## stannite-type CZTSe, +1.5% biaxial strain in the (001) plane
PBEsol results
volume: 24 Å³ per atom
experimental value: unstrained Cu2ZnSnSe4 (I-42m): volume = 22.93 Å³/atom (diffraction)